Simulation summary

* Ag (Fm-3m): GFN1-xTB (tight binding) volume per atom 18.9 A^3/atom; vs experiment: volume = 17.06 Å³/atom (diffraction)
* trigonal lanthanum lutetium oxide (P3m1): PBE+D3(BJ) volume per atom 14.3 A^3/atom
* tetragonal Ag₂AlInTe₄ (I-4), +0.8% biaxial strain parallel to (001): DFT (PBE) volume per atom 33.2 A^3/atom
* trigonal Ge₇C (P3m1): DFT (r2SCAN) volume per atom 20.1 A^3/atom
* rhombohedral iron(III) oxide (R-3c): DFT (PBEsol) volume per atom 8.4 A^3/atom; vs experiment: Fe2O3 (C2/c): volume = 10.07 Å³/atom (293 K, diffraction)
* trigonal Sn₂SbAuTe₅ (P3m1): rev-vdW-DF2 volume per atom 29.9 A^3/atom
* wurtzite MgTe (P63mc): DFT (PBEsol) volume per atom 33.4 A^3/atom; vs experiment: volume = 32.42 Å³/atom (diffraction)
* Mo4SeS7 (Cm), +0.75% biaxial strain in the (001) plane: MACE-MPA-0+D3(BJ) (machine-learned potential) volume per atom 18.2 A^3/atom
* tetragonal cerium orthovanadate (I4₁/amd), +0.8% biaxial strain parallel to (100): DFT (PBE) volume per atom 14.8 A^3/atom; vs experiment: unstrained CeVO4 (I41/amd): volume = 14.83 Å³/atom (diffraction)
* hexagonal tungsten dinitride (P6₃/mmc): PET-OMat-S (machine-learned potential) volume per atom 9.7 A^3/atom; vs experiment: WN2 (R-3m): volume = 13.18 Å³/atom (diffraction)
* cubic perovskite yttrium orthoaluminate: optB88-vdW volume per atom 10.1 A^3/atom; vs experiment: YAlO3 (P63/mmc): volume = 12.34 Å³/atom (diffraction)
* CuPt-ordered InGaSb₂, +2% biaxial strain parallel to (0001): PET-OMat-S (machine-learned potential) volume per atom 34.3 A^3/atom
* C15 ZrMo2 (Fd-3m): PET-OMat-S (machine-learned potential) volume per atom 18.4 A^3/atom; vs experiment: volume = 17.92 Å³/atom (diffraction)
* tetragonal MgZnF₄ (I4₁/amd): DFT (PBE) volume per atom 10.6 A^3/atom
* rhombohedral Ti₄C₃ (R3m), -2% [0001] uniaxial strain: GFN1-xTB (tight binding) volume per atom 11.0 A^3/atom
* trigonal CdZn₃Se₄ (P3m1): DFT (r2SCAN) volume per atom 24.2 A^3/atom